Simulation summary

As measured, CoSi (B20 cubic, P213) at ambient pressure has a = 4.445 Å (300 K, powder XRD). As measured, CoSi (cubic, P213) at ambient pressure has a density of 6.6 g/cm³. Calculations on FeSi-type CoSi (at 4 GPa) with r2SCAN yield a unit cell dimension a of 4.360 angstrom, a crystal density of 6.972 g/cm^3, an average nearest-neighbor distance of 2.284 angstrom, a shortest center-to-vertex distance in the Co coordination polyhedron of 2.284 angstrom, a maximum distance from Co to its first-shell neighbors of 2.683 angstrom and a volumetric change of -1.548 %.